MACE-MPA-0 (machine-learned potential) predicts that Ga4SbAs3 in P-43m has a Vickers hardness (empirical estimate) of 4.177 GPa, a longitudinal speed of sound in a polycrystal of 4.190 km/s, a transverse speed of sound in a polycrystal of 2.315 km/s and an elastic Debye temperature of 262.1 K.

LDA gives VSe2 in P-3m1 (+1.5% biaxial strain in the (0001) plane) a theoretical band gap of 0.0 eV.

PET-MAD-S 1.6 (machine-learned potential) gives MgBa2Cl4I2 in I4/mmm (at 1 GPa) a volume of 36 Å³/atom.

GGA-PBEsol gives scandium aluminum ruthenium oxide (Sc2AlRuO6) in R3 (remark: doubtful: it includes the strain energy of another functional's geometry) an energy of formation of -2.7 eV/atom.

revPBE predicts that lead hafnium zirconium oxide (Pb2HfZrO6) in Fm-3m has a theoretical band gap of 2.5 eV.

In experiments on Ta (Im-3m), the volume is 18.06 Å³/atom (diffraction). AM05 gives body-centered cubic elemental tantalum a volume of 18 Å³/atom.

SevenNet-0 (machine-learned potential) gives titanium tantalum chromium carbide (TiTaCr2C2) in P4mm a lowest optical phonon at the zone centre (negative if imaginary) of 111.1 cm⁻¹.

EAM (force field) predicts that intermetallic Co2Ni3Cu2 in R3m has a volume of 11 Å³/atom.

SevenNet-0 (machine-learned potential) gives rubidium strontium barium bromide (Rb2SrBaBr6) in P21/c a lowest optical phonon at the zone centre (negative if imaginary) of 15.58 cm⁻¹.

GGA-PBE predicts that tungsten molybdenum silicide (W2MoSi6) in C222 (+4.5% uniaxial strain along [100]) has a volume of 14 Å³/atom.

SevenNet-0 (machine-learned potential) gives Hg5MgS3Se3 in P3m1 a volume of 28 Å³/atom.

GGA-PBEsol gives ordered Ga0.25Sc0.75N in C2/m a mean distance from the Ga site to its 6 nearest neighbours of 2.193 Å.

GGA-PBE predicts that rubidium iron telluride (RbFeTe2) in C2/c (remark: doubtful) has a mean electron mass of 2.38 m_e.

PBE+U predicts that Ni2Ag2Si2O7 in Ama2 has a volume of 13 Å³/atom.

PBE+D3(BJ) gives BiCuAsCl in R3m (at 4 GPa) a change in volume of -8.717 %.

LDA gives cobalt lead hydride (CoPbH3) in Cmcm a volume of 10 Å³/atom.

GGA-PBEsol predicts that hafnium platinum silicide (HfPtSi) in F-43m has a density of 12.13 g/cm³, a mean distance to the nearest neighbour of 2.614 Å, a lattice constant a of 6.036 Å and a mean distance from the Pt site to its 8 nearest neighbours of 2.614 Å.

GGA-PBEsol predicts that In3NAs2 in Imm2 (+3% biaxial strain in the (001) plane, other dimensions held) has an energy relative to the unstrained cell of 18.17 meV/atom and a mean in-plane stress, positive in tension of 4.116 GPa.

GGA-PBEsol gives SrMnSbF in P4/nmm (+1.5% biaxial strain in the (001) plane, other dimensions held) a net moment of 0.0 μB/atom.

r²SCAN gives manganese niobium oxide (Mn3Nb4O13) in Cm a net moment of 0.2 μB/atom.

GGA-PBE predicts that a sheet of MoSTe has a mean in-plane Young's modulus of the sheet of 103.0 N/m.

As measured, Te (P3121) has a volume of 33.94 Å³/atom (diffraction). GGA-PBE gives Te in P4/mmm a volume of 33 Å³/atom.

MACE-MPA-0 (machine-learned potential) gives Nb4CN3 in Cmmm (remark: without LO-TO splitting) a top optical phonon of 563 cm-1.

optB88-vdW predicts that ordered MoS1.25Se0.75 in P3m1 (+1.2% biaxial strain in the (0001) plane) (remark: doubtful: the gap is so narrow that the bands may be inverted) has a hole mass (harmonic mean over directions) of 0.836 m_e.